DFT results

B1 Pt2 Yb1 (11$\bar{2}$0) (P6$_2$22, hexagonal), 6.2 Å thick layer
functional: HSE06
remark: doubtful: it includes the strain energy of another functional's geometry
surface energy: 1.54 J m⁻²

hcp Sn
functional: PBEsol
calculated VBM–CBM gap: 0.00 eV
experimental value: Sn (α (gray tin)): band gap = 0.0 eV

Cu4 In1 Sb1 (F$\bar{4}$3m, cubic), neutral antisite copper on the indium sublattice, 24-atom supercell, elemental reference states
functional: MACE-MPA-0 (machine-learned potential)
E$_{form}$: 0.07 eV

Au5 Cu1, thin (100)-oriented layer, around 10 Å in thickness
functional: r2SCAN
vacuum work function: 4.95 eV

Mo1 N1 Nb1 (P3m1, trigonal)
functional: PBEsol
density of states within about 0.2 eV of the Fermi energy: 0.624 states/eV per atom
average band velocity magnitude at E$_F$: 5.488 10⁵ m/s
arithmetic mean of the Voigt and Reuss shear moduli: 97.68 GPa
aggregate Young's modulus Y (VRH): 259.8 GPa
c$_{11}$: 378.6 GPa
c$_{12}$: 117.9 GPa

Pd2NiAu (R-3m), (10-10) surface, 4.0 Å film
functional: HISS
calculated VBM–CBM gap: 0.00 eV

Rh5 Ti6 V1 (010) (Cmmm, orthorhombic), 6.4 Å thick layer
functional: PBEsol
vacuum work function: 4.46 eV

Al1 Sc1 Te3 (R$\bar{3}$, rhombohedral)
functional: optB88-vdW
remark: doubtful: it includes the strain energy of another functional's geometry
mixing energy relative to Sc$_2$Te$_3$ and Al$_2$Te$_3$ in the R$\bar{3}$ structure: 34.20 meV/atom

Fe2 Ge1 Mn1, thin (110)-oriented layer, t ≈ 8 Å, outermost Fe atoms replaced with Ru
functional: r2SCAN
remark: doubtful
spin polarisation near the Fermi level: -18.18 %

CrP (C2/c)
functional: MACE-MPA-0 (machine-learned potential)
volume: 11.6 Å3/atom
experimental value: CrP (Pnma): volume = 12.47 Å³/atom (diffraction)

AgAu3Sn2S4Te2 (P1)
functional: PET-OMAD-S+D3(BJ) (machine-learned potential)
volume: 24.5 Å3/atom

Fe4Co3 (R-3m)
functional: MACE-MPA-0 (machine-learned potential)
lowest zone-centre optic mode frequency (negative when imaginary): 164.1 cm^-1

La2PbSnO6 (R3)
functional: MACE-MPA-0 (machine-learned potential)
arithmetic mean of the Voigt and Reuss shear moduli: 32.68 GPa
aggregate Young's modulus Y (VRH): 88.46 GPa
c$_{11}$: 173.9 GPa
c$_{12}$: 107.3 GPa
c$_{13}$: 76.98 GPa
c$_{33}$: 99.48 GPa

C2 Ta1 Ti1 (I4$_1$/amd, tetragonal), oxygen substituting for carbon, substitution level 1/16
functional: optB88-vdW
density of states within about 0.4 eV of the Fermi energy: 0.286 states/eV per atom

Sn6Te7S2 (P1)
functional: r2SCAN+rVV10
mass density: 6.143 g/cm^3
mean nearest-neighbour distance: 2.845 Å
cell parameter a: 7.211 Å
b: 7.227 Å
cell parameter along the c axis: 10.21 Å
average distance d$_{avg}$ from Te to the 3 nearest atoms: 2.986 Å

Ga5 Mn2 (P4/mbm, tetragonal)
functional: r2SCAN
density of states within about 0.4 eV of the Fermi energy: 0.368 states/eV per atom
spin polarisation near the Fermi level: 9.79 %
highest spin moment of any atom: 2.943 μB
experimental value: ordered moment = 1.777 μB (for Mn, neutron diffraction)

Cu2 La2 O5 (Pbam, orthorhombic), niobium substituting for lanthanum, substitution level 1/8
functional: TM
remark: doubtful: it includes the strain energy of another functional's geometry
substitutional energy: 2.75 eV

Ru4 Sc3 V1 (110) (P4/mmm, tetragonal), 10.9 Å thick layer
functional: optB88-vdW
vacuum work function: 4.33 eV

WCr4Al (F-43m), Sb substituting for Cr, 1 in 16
functional: vdW-DF-C09
density of states within about 0.4 eV of the Fermi energy: 0.663 states/eV per atom

S3 Se5 Ta1 W3 (P1, triclinic), rhenium substituting for tungsten (next to 1 S and 5 Se), substitution level 1/6
functional: r2SCAN+rVV10
substitutional energy: 0.91 eV

Cu2 Mg1 S4 Si1 (Pmn2$_1$, orthorhombic), gallium substituting for magnesium, substitution level 1/4
functional: r2SCAN
substitutional energy: 2.95 eV

Mg1 O6 Ta2 (P4$_2$/mnm, tetragonal), ruthenium substituting for tantalum, substitution level 1/8
functional: r2SCAN+D3(BJ)-ATM
remark: doubtful: it includes the strain energy of another functional's geometry
substitutional energy: 7.58 eV

Cs2IrCl4Br2 (I4/mmm)
functional: MACE-MPA-0 (machine-learned potential)
c$_{44}$: 4.69 GPa
ν (Hill average): 0.264
longitudinal wave velocity of the polycrystalline aggregate: 1.914 km s⁻¹
polycrystalline transverse sound velocity: 1.084 km s⁻¹
Debye temperature from elastic wave velocities: 109.8 K

Cu1 Mg3 Y2 (R$\bar{3}$m, rhombohedral), iron substituting for copper, substitution level 1/4
functional: r2SCAN
substitutional energy: 0.84 eV